Calculated properties

At the HSE06@PBE level, tetragonal LiInO2 (+2% uniaxial strain along [001], other dimensions held) shows a calculated band gap of 3.23 eV. Experimentally, unstrained LiInO2 (tetragonal, I41/amd) has a band gap of 4.0 eV (powder, UV-vis diffuse reflectance).

At the HSE06@PBE level, Sb2O3 in P-3m1 (at 3 GPa) shows a calculated band gap of 1.22 eV. In experiments on Sb2O3 (phase not stated) at ambient pressure, the band gap is 4.2 eV.

At the rigid-ion Morse (force field) level, CaNiO2 in R-3m (remark: doubtful: it relaxed to a cell whose proportions differ from the given one's by over 8%) shows a volume of 11.3 Å³/atom.

According to GGA-PBEsol, NbPO5 in P4/nmm (+2.25% shear strain between [001] and [100]) has a hole mass (harmonic mean over directions) of 2.139 m_e.